Simulation summary

| formula | space group | case | method | remark | computed Eg (direct) [eV] | experiment |
|---|---|---|---|---|---|---|
| TlF-I | P4/nmm | - | LDA | - | 2.745 | - |
| beta-gallium selenide | P63/mmc, No. 194 | atomically thin sheet, 3-layer-thick film | PBE+D3(BJ) | - | 1.310 | bulk GaSe (P63/mmc): smallest direct gap = 1.97 eV (powder, diffuse reflectance) |
| δ-cesium lead iodide(010) slab | Pnma, No. 62 | thickness t = 7.1 Å | PBEsol | - | 2.489 | - |
| rock-salt lead telluride(001) slab | Fm-3m, No. 225 | thickness t = 16.1 Å | HSE06 | - | 1.193 | bulk PbTe (rocksalt, Fm-3m): smallest direct gap = 0.32 eV (300 K) |
| ordered In0.5Al0.5P0.5Sb0.5(11-20) slab | R3m, No. 160 | thickness t = 6.5 Å | PBE | - | 0.564 | - |
| keatite (silica) | - | (001)-oriented surface, thickness t = 9.1 Å | PBE0@PBE | - | 5.879 | bulk SiO2 (P42/mnm): optical gap = 8.75 eV (single crystal, 290 K, optical absorption threshold) |
| ordered ZnSe0.5Te0.5(11-20) slab | R3m, No. 160 | thickness t = 8.4 Å | PBE0@PBE | - | 3.199 | bulk ZnSe0.5Te0.5 (alloy, F-43m): band gap = 2.12 eV |
| cristobalite-type germanium dioxide(100) slab | P41212, No. 92 | thickness t = 7.5 Å | PBEsol+D3(BJ) | - | 2.694 | bulk GeO2 (rutile, P42/mnm): band gap = 4.68 eV |
| ScInN2 | I41/amd | - | LDA | - | 1.732 | - |
| rutile SnO2 | P42/mnm | - | HSEsol | - | 2.328 | band gap = 3.6 eV (bulk) |
| Bi2SSe2 | R-3m | sheet, 2 layers | PBE+D3 | - | 0.561 | - |
| Si (silicon) | - | - | WC | - | 2.523 | smallest direct gap = 3.4 eV (300 K) |
| Li3Cl2I | I4/mmm, No. 139 | - | LAK | - | 5.759 | - |
| ordered In0.25Ga0.25Al0.5P(010) slab | Cm, No. 8 | thickness t = 3.9 Å | HSE06@PBE | - | 2.942 | - |
| BiSb3S3Te3 | Cm, No. 8 | atomically thin sheet, 2-layer-thick film | HSE06@PBE | doubtful: the step to a band edge, which was taken from another method's bands, may not hold here | 0.613 | - |
| SbGaSe2Te | R3m, No. 160 | atomically thin sheet, layer count 1 | LDA | doubtful: the gap is so narrow that the bands may be crossed or inverted | 0.936 | - |
| PbSnTe2 | R-3m, No. 166 | - | HSE06 | - | 0.744 | - |
| ordered Cd0.8Zn0.2Te(11-20) slab | R3m, No. 160 | thickness t = 4.5 Å | optB88-vdW | - | 2.156 | Cd0.8Zn0.2Te (alloy, F-43m): optical gap = 1.57 eV (300 K, transmission cut-on energy, optical transmission) |
| ilmenite-type magnesium metastannate(0001) slab | R-3, No. 148 | thickness t = 4.8 Å | PBE | - | 3.143 | - |
| Sc5AlN6 | C2/m, No. 12 | - | PBE | - | 0.225 | - |
| LiSrSb | Pnma | (010) surface, 7.1 Å film | PBE0@PBE | - | 2.412 | - |
| ZrSnS4 | P2/m, No. 10 | atomically thin sheet, layer count 1 | B3LYP | - | 2.103 | - |
| Al2CS | R3m, No. 160 | - | r2SCAN+D3(BJ) | - | 2.199 | - |
| InGaAlBSb4(010) slab | Cm, No. 8 | thickness t = 10.7 Å | PBE | - | 0.691 | - |